Ti8ON7 in Fm-3m, #225 | r²SCAN (remark: metallic, and in good metals electrons carry most of the heat) | electronic thermal conductivity by Wiedemann Franz at 300 K 23 W/(m K) | bulk over shear modulus 1.53 | longitudinal sound speed 9.92 km/s | transverse sound speed 5.87 km/s | mean sound speed 6.50 km/s | Debye temperature 912 K | minimum lattice thermal conductivity 2.7 W/(m K)
Y5CS4 in I4/mmm | r²SCAN | mean Bader basin volume (Y) 15.0 Å³ | mean Bader basin volume (C) 22.6 Å³ | mean Bader basin volume (S) 26.6 Å³
Bi2AlSe4Br in C2/m | r2SCAN+rVV10 | electron mass within layers 0.29 m_e | electron density of states mass 0.53 m_e | effective density of conduction states at 300 K 9.8e+18 per cm³ | distance to the next conduction band 0.65 eV | hole mass 0.73 m_e | hole mass within layers 0.55 m_e
PdAg4Au3 in C2/m, #12 | r²SCAN | bulk modulus 130 GPa
Li5CeTe4 in Immm, #71 | r2SCAN+rVV10 | net moment 0.0 μB per atom
Na2IrO3 in C2/m, #12 | r²SCAN | states at the Fermi level per eV per atom of its element (Ir 5d) 0.41 | states at the Fermi level per eV per atom of its element (O 2p) 0.079
MnIrSe4 in P2/m | r2SCAN+rVV10 | energy of formation -0.5 eV per atom
Sr2CuAgP2 in P-6m2, #187 | r²SCAN | quadrupole coupling size (Cu) 53.0 MHz | highest NQR line (Cu) 26.5 MHz | field gradient Vzz (Ag) 26.8 ×10²¹ V/m² | field gradient's asymmetry (Ag) 0.00
Sc6CoGa2 in P-62m | r²SCAN | unscreened plasma energy of free electrons 2.67 eV | least unscreened plasma energy over polarisations 1.64 eV | lowest plasmon 13.86 eV | sunlight absorbed by an opaque piece 48 % | daylight through a 10 nm film 31 % | width of hyperbolic range 0.00 eV
ordered SrMg0.8Zn0.2 in P4/mmm, #123 | r²SCAN | calculated band gap 0.0 eV
SiTe in P-3m1, #164 | r2SCAN+rVV10 | wavelength (dip in reflectance) 410 nm | reflectance (dip in reflectance) 42 %
K3Cu2RhF9 in C2/m, #12 | r2SCAN+U | magnetisation 0.057 T | spin polarisation at Fermi level -100 %
Ba2IrAgC in P4/mmm, #123 | r²SCAN | interband ε2 (0.5 eV) 1.0 | interband ε2 (0.75 eV) 2.0 | interband ε2 (1 eV) 3.8 | interband ε2 (1.25 eV) 11 | interband ε2 (1.5 eV) 19 | interband ε2 (2 eV) 13
BaRh3 in R-3m, #166 | r²SCAN | reflectance (450 nm) 57 % | reflectance (550 nm) 61 % | reflectance (633 nm) 61 % | reflectance (650 nm) 62 %
SrCu2GaAl in Imm2, #44 | r²SCAN | field gradient Vzz (Sr) -1.91 ×10²¹ V/m² | field gradient's asymmetry (Sr) 0.25 | quadrupole coupling size (Sr) 14.1 MHz | highest NQR line (Sr) 2.34 MHz | field gradient Vzz (Ga) -3.67 ×10²¹ V/m² | field gradient's asymmetry (Ga) 0.13
C4H8Br2O2Zn in P21/c | r2SCAN+rVV10 shifted to the HSE06 gap | refractive index at long wavelengths 1.67 | electronic permittivity 2.78 | refractive index at 589 nm 1.69 | birefringence at long wavelengths 0.079 | birefringence at 589 nm 0.086 | Abbe number 45
Pt2PdIn in P4/mmm | r²SCAN | interband ε2 (0.5 eV) 31 | interband ε2 (0.75 eV) 32 | interband ε2 (1 eV) 29 | interband ε2 (1.25 eV) 29 | interband ε2 (1.5 eV) 39 | interband ε2 (2 eV) 26
ReIr2 in Cmcm | r²SCAN | electrons per atom (filled shells, Re 5d) 5.9 | band centre from the Fermi level (filled shells, Re 5d) -3.91 eV | electrons per atom (filled shells, Ir 5d) 7.8 | band centre from the Fermi level (filled shells, Ir 5d) -4.16 eV
K2Zn3SnP4 in Cm | r²SCAN | nearest neighbours (Zn–P) 2.30 Å | nearest neighbours (Sn–P) 2.51 Å | nearest neighbours (K–P) 3.24 Å
LaAlBi2 in P6/mmm | r2SCAN+rVV10 | interband ε2 (3 eV) 18 | interband ε2 (5 eV) 8.2
Li2Pb3NpSe6 in C2/m | r2SCAN+rVV10 | net moment 0.0 μB per atom
Li6CoBr8 in Fm-3m | r2SCAN+U | distance to the next valence band of its spin 0.12 eV
Tl4Y3UTe8 in R-3m, #166 | r2SCAN+rVV10 | energy above hull 3 meV/atom | cohesive energy 4.17 eV/atom | density 7.03 g/cm³ | formation energy with spin-orbit coupling -1.093 eV/atom
BaFe2Se3 in Pmc21 | r²SCAN | mean field temperature 1360 K | Curie Weiss temperature 172 K | magnon bandwidth 334 meV | fastest magnon speed 46 km/s [measured: BaFe2Se3 (Pnma): highest magnon energy 198 meV (the centre of the highest band, at 5 K, by inelastic neutron scattering, on a powder)]
Cs2MnSnS4 in Fddd, #70 | r2SCAN+rVV10 | sizes of spin moments (with spin-orbit coupling, Mn) 4.19 μB
Sc5Ni2In4 in Pbam | r²SCAN | mean Bader basin volume (Sc) 12.3 Å³ | mean Bader basin volume (Ni) 20.7 Å³ | mean Bader basin volume (In) 28.6 Å³
Cu2F3 in Imm2 | r²SCAN | net moment 0.2 μB per atom
YRh4ZnAl2 in P4/mmm, #123 | r²SCAN | permittivity at 633 nm (ε1) 4.8 | permittivity at 633 nm (ε2) 22
Er6MnBi2 in P-62m, #189 | r2SCAN+rVV10 | net moment without 4f moments 0.97 μB per formula unit | magnetisation without 4f moments 0.046 T | spin polarisation at Fermi level percent without 4f moments -17
Y2CuZn2 in C2/m, #12 | r²SCAN | elastic constant (C46) 5.3 GPa
TiW in Pbcm, #57 | r²SCAN | electrons per atom (filled shells, Ti 3d) 2.9 | band centre from the Fermi level (filled shells, Ti 3d) -1.35 eV | electrons per atom (filled shells, W 5d) 5.1 | band centre from the Fermi level (filled shells, W 5d) -2.20 eV
Fe4Ti2O9 in P-1 | r2SCAN+U | elastic constant (C45) -0.5 GPa | elastic constant (C46) -5.2 GPa | elastic constant (C56) -3.9 GPa